First-principles data

MgMnS2 (space group P-4m2) by DFT-LDA -> volume 20.7 Å³ per atom
HgCr2S4 (space group Fd-3m) by r2SCAN meta-GGA -> volume 19.5 Å³ per atom
Sr2TiMnO6 (space group P4/mmm), -0.8% biaxial strain parallel to (001) by DFT (PBEsol) (remark: not the ground state) -> volume 11.3 Å³ per atom
NbSi (space group Cmmm) by optB88-vdW -> volume 16.2 Å³ per atom
BaTi2HfO6 (space group P4/mmm) by DFT (PBEsol) -> volume 11.6 Å³ per atom
hcp Ru (space group P63/mmc) by GFN1-xTB (tight binding) -> volume 14.1 Å³ per atom [expt.: volume = 13.57 Å³/atom (diffraction)]
Ni2InSb (space group Pmn21) by RPBE -> volume 17.4 Å³ per atom
Eu2CoC4 (space group Ibam) by PBE+U -> volume 15.5 Å³ per atom
K2SbNbO6 (space group Pmm2) by MACE-MPA-0 (machine-learned potential) -> volume 13.2 Å³ per atom
Li5Nb4O8 (space group F-43m) by SevenNet-l3i5 (machine-learned potential) (remark: doubtful: the cells may differ in a second way, such as a distortion that only some of them made, so their differences needn't come from the stated change) -> volume 9.9 Å³ per atom
NbWMo6 (space group Pmmm), +1.2% [100] uniaxial strain by MACE-MPA-0 (machine-learned potential) -> volume 16.1 Å³ per atom
SnGe (space group F-43m), at 6 GPa by revPBE -> volume 27.6 Å³ per atom